Simulation summary

Crystal  Symmetry  System  Theory  Average volume per atom [Å³/atom]  experiment
ruthenium silicide (Ru2Si)  P-62m, #189  at 5 GPa  PBEsol  13.0  -
w-BN  -  -  r²SCAN  5.9  BN (F-43m): volume 5.91 Å³/atom (diffraction)
barium titanium tin oxide (Ba2TiSnO6)  P4/mmm, #123  -  PET-MAD-S 1.6+D3(BJ) (machine-learned potential)  13.3  -
Sc-Au compound ScAu2  I4/mmm, #139  -  PBEsol  17.8  -
nordenskiöldine (CaB2SnO6)  -  at 16 GPa  PET-OMAD-S (machine-learned potential)  9.9  CaB2SnO6 (R-3) at ambient pressure: volume 10.96 Å³/atom (diffraction)
indium aluminum nitride (In3AlN4)  R3m, #160  -  PBEsol  14.2  -
magnesium tin oxide (MgSnO3)  R32, #155  -2.4% uniaxial strain along [11-20]  PET-OMat-S (machine-learned potential)  11.6  -
GaYN2  Cm  -  PBE  14.3  -
sodium titanium molybdenum oxide (Na2TiMoO6)  R3, #146  -  PET-OMAD-S (machine-learned potential)  11.3  -
GeSi2O6  C2, #5  -  PBEsol  13.0  -
Cr-Ga compound CrGa4  Im-3m, #229  -  MACE-MPA-0 (machine-learned potential)  18.4  -
Ni8In3Bi  P-6m2  at 1.5 GPa  PBE  14.3  -
NiSn4  Ccce  -  PBEsol  22.2  -
MoTa2NbC4  Pmm2  at 5 GPa  PBEsol  10.8  -
barium strontium titanium oxide (BaSrTi2O6)  Fm-3m, #225  -  PBEsol  12.2  -
Cu-Pt compound Cu5Pt3  P-6m2, #187  -  SevenNet-0 (machine-learned potential)  14.2  -
TiTaGe2Si2  F222, #22  -  r²SCAN  15.1  -
TiSi2O6  C2, #5  +1% biaxial strain in the (100) plane  PBEsol  15.0  -
rocksalt VN  -  -  r²SCAN  8.6  volume 8.79 Å³/atom (diffraction)
lanthanum yttrium lutetium oxide (LaY2LuO6)  Cm, #8  -  PBE  14.5  -
In2AuSb3  P-3m1  -  PBE  27.6  -
Ta  Fm-3m  -  PBE  18.8  Ta (P-421m): volume 18.41 Å³/atom (diffraction)
sodium zinc oxide (Na2Zn2O3)  P43212, #96  -  PBEsol  12.8  Na2Zn2O3 (P21/c): volume 12.91 Å³/atom (diffraction)
KLaTi2O6  Fm-3m  -  MACE-MPA-0 (machine-learned potential)  12.1  -